With DFT (PBEsol), we obtain for ordered InSbS1.5Te1.5 [Cm, #8] a theoretical band gap Eg of 0.46 eV.
With r2SCAN+rVV10, we obtain for GeZr4O10 [I4/mmm, #139] (under 16 GPa pressure) a theoretical band gap Eg of 0.78 eV.
Calculations on Zn7S4Se3 [R3m] (R3m order with 43% unlike pairs) with PBE0 yield a theoretical band gap Eg of 3.31 eV.
Calculations on ZrPtS4 [P2/m, #10] with HSE06@PBE yield a theoretical band gap Eg of 1.22 eV.
With TPSS, we obtain for GeSi11C2 [R3m] (+2.4% biaxial strain in the (0001) plane) a theoretical band gap Eg of 0.00 eV.
Calculations on BaCd2P2 [P-3m1] (+0.5% biaxial strain in the (11-20) plane) with PBE0 yield a theoretical band gap Eg of 1.86 eV. When unstrained BaCd2P2 (P-3m1) is measured, the band gap is 1.46 eV (powder, photoluminescence).
With DFT-LDA, we obtain for CuCo2AlO4 [C2/m, #12] a theoretical band gap Eg of 0.00 eV.
With revPBE, we obtain for clinopyroxene magnesium metagermanate (ε_[001] = +4.5%, uniaxial) a theoretical band gap Eg of 2.38 eV. Measurements on unstrained MgGeO3 (Pbca) find an optical gap of 5.68 eV (polycrystal, 295 K, diffuse reflectance).
Calculations on wurtzite aluminum phosphide [P6_3mc, #186] (ε_[1-100] = +2%, uniaxial) with DFT (PBEsol) yield a theoretical band gap Eg of 1.65 eV. In experiments on unstrained AlP (zincblende, F-43m), the band gap is 2.41 eV (300 K, indirect).
Calculations on CeCdCuO4 [I4mm, #107] (ε_[110] = +1.5%, uniaxial) with LDA+U yield a theoretical band gap Eg of 0.00 eV.
With r2SCAN+D3(BJ), we obtain for LaI2 (lanthanum diiodide) [I4/mmm, #139] a theoretical band gap Eg of 0.00 eV. In the lab, it shows a band gap of 0 eV (metallic, no gap).
Calculations on a two-dimensional structure of Hf2SnS3Se3 (biaxial strain ε∥ = -1.5%) with DFT (PBEsol) yield a theoretical band gap Eg of 0.36 eV.
With DFT (PBEsol), we obtain for ordered Ga0.25Al0.75N [Pm, #6] a theoretical band gap Eg of 3.33 eV. When Ga0.25Al0.75N (alloy, wurtzite, P63mc) is measured, the band gap is 5.25 eV (film, 300 K, deep-UV photoluminescence).
With DFT (PBEsol), we obtain for Lu2Si2O7 (lutetium pyrosilicate) [Fd-3m, #227] (ε_[110] = +0.5%, uniaxial) a theoretical band gap Eg of 5.02 eV. When unstrained Lu2Si2O7 (C2/m) is measured, the optical gap is 7.15 eV (10 K, exciton peak in synchrotron VUV luminescence excitation).
Calculations on Li2Cl3 [R-3c] (on the lattice of Ag2Cl3) with DFT (PBEsol) yield a theoretical band gap Eg of 0.00 eV.
With PBEsol0, we obtain for K2CuAs [Cmcm, #63] a theoretical band gap Eg of 2.33 eV.
With r2SCAN meta-GGA, we obtain for L12 Ni3Pd [Pm-3m, #221] (ferromagnetic order) a theoretical band gap Eg of 0.00 eV.
Calculations on a two-dimensional structure of PbCdBr4 with HSE06 hybrid DFT yield a theoretical band gap Eg of 4.02 eV.
With AM05, we obtain for orthorhombic CaTiO3 [Pnma] (+1% uniaxial strain along [001]) a theoretical band gap Eg of 2.36 eV. In the lab, unstrained CaTiO3 (Pnma) shows a band gap of 3.5 eV (powder).
With PBEsol+D3, we obtain for AgGaTeSe [Pm] a theoretical band gap Eg of 0.00 eV.
With DFT (PBE), we obtain for Cu2NiSn [Amm2, #38] (under biaxial strain of -1% in the (001) plane) a theoretical band gap Eg of 0.00 eV.
With GW (G0W0 from PBE), we obtain for MgGa2SiO6 [P-6m2, #187] a theoretical band gap Eg of 1.86 eV.
Calculations on ordered Ge0.25Si0.75O2 [Pmmm, #47] (strained +1.5% in shear between [001] and [100]) with DFT (PBEsol) yield a theoretical band gap Eg of 3.89 eV.
Calculations on a two-dimensional structure of BiGaTe3 with DFT-LDA yield a theoretical band gap Eg of 0.17 eV.